Simulation summary

ScInSiO₅ in Pnma, As atom occupying a Si lattice site by the study of a defect in HSE06 (with r²SCAN's lattice and size correction) → arsenic donor binding energy below the conduction band edge with the HSE06 hybrid functional 1.60 eV, acceptor transition level of the defect above the valence band maximum (HSE06) 3.10 eV, deepest defect transition level measured from the nearer of the VBM and CBM (HSE06) 1.60 eV
HfFe₇Co₁₆Sn₇P in F-43m by DFT-r2SCAN → G-modulus 84 GPa, Young's modulus E 219 GPa
Ruddlesden-Popper Ba₂PbO₄ in I4/mmm by DFT-HSE06 → calculated lowest direct bandgap 3.28 eV, calculated band gap with SOC 2.53 eV, density ρ 7.37 g/cm3, decomposition energy (negative if stable) -25 meV/atom [expt.: band gap 1.7 eV (tetragonal, powder), density 7.34 g/cm³ (tetragonal)]
BaTa₁₀S₄ in P4/mmm by DFT-r2SCAN → density ρ 11.80 g/cm3, decomposition energy (negative if stable) 98 meV/atom, E_coh 6.90 eV per atom, N(EF) 0.53 per eV per atom
Hf₉Ta₇N₂₄ in R3, (0001)-oriented surface by DFT-r2SCAN → surface energy σ 1.42 J/m^2
Mn2Fe6GeAs7 in Pm by DFT-r2SCAN → calculated band gap 0.00 eV
Ta₃W₅Pt in P4/nmm by DFT-r2SCAN → G-modulus 122 GPa, Young's modulus E 318 GPa
LiSmSi in Pnma by vdW-DF-cx → mean atomic volume 20.3 Å³ per atom
HfO₂ in Pbca, ion: Cu, by: interstitial, directions: 1 by a search for hops corrected in HSE06 (with a learned potential, which alone relaxed some or all structures) → Em (Cu_i, lowest-barrier path, HSE06) 1.93 eV
CuZn₂AlS₄ in I-42m, (110)-oriented surface by DFT-r2SCAN → surface energy σ 0.61 J/m^2
La₂NiSi in Amm2 by DFT-r2SCAN → bulk elastic modulus 62 GPa
SrLaSc₃RuSn₂ in P4/mmm by DFT-r2SCAN → density ρ 5.42 g/cm3, E_coh 4.55 eV per atom, N(EF) 0.36 per eV per atom
CsCl-type LaZn in Pm-3m, (110) surface by DFT-r2SCAN → electron work function 2.90 eV
TlPt2S3 in P-3m1 by r²SCAN+rVV10 → bulk elastic modulus 43 GPa
AsS₃ in I2₁3, (100)-oriented surface by r²SCAN+rVV10 → surface energy σ 0.38 J/m^2
C₃H₃O₃N₃ in C2/c by r²SCAN+rVV10 → mean atomic volume 9.5 Å³ per atom [expt.: volume 9.82 Å³/atom (diffraction)]
AlWO4 in C2/m by r²SCAN+U → mean atomic volume 9.9 Å³ per atom [expt.: volume 9.78 Å³/atom (diffraction)]
ScSiS₃ in R-3, (0001)-oriented surface by r²SCAN+rVV10 → valence band maximum below the vacuum level 6.53 eV
CoNi₂Pt in P4/mmm by DFT-r2SCAN → bulk elastic modulus 215 GPa
Si₁₅O₈N₁₄ in Pc by DFT-r2SCAN → E_form -1.82 eV per atom
Sr2Ir5Ga2 in R-3m, (01-12) surface by DFT-r2SCAN → surface energy σ 1.58 J/m^2
Li₄BiInO₆ in P2/c by DFT-r2SCAN → E_form -1.76 eV per atom
Aurivillius-phase SrBi₂Ta₂O₉ in Cmc2₁, (110)-oriented surface by DFT-r2SCAN → surface energy σ 1.08 J/m^2
Ta₈Au in I4/mmm, spin-paired calculation by DFT-r2SCAN → calculated band gap 0.00 eV